## cubic CoRhMnGe in No. 216, -2% [111] uniaxial strain
r2SCAN results
magnetic moment per atom: 1.26 μB per atom
experiment: CoRhMnGe (LiMgPdSn-type (Y-type) cubic Heusler, F-43m): saturation moment per atom 1.225 μB (5 K, vibrating sample magnetometry up to 50 kOe)

## orthorhombic ordered In₀.₈Al₀.₂As₀.₄Sb₀.₆ in No. 44
B1WC results
calculated smallest direct gap: 0.428 eV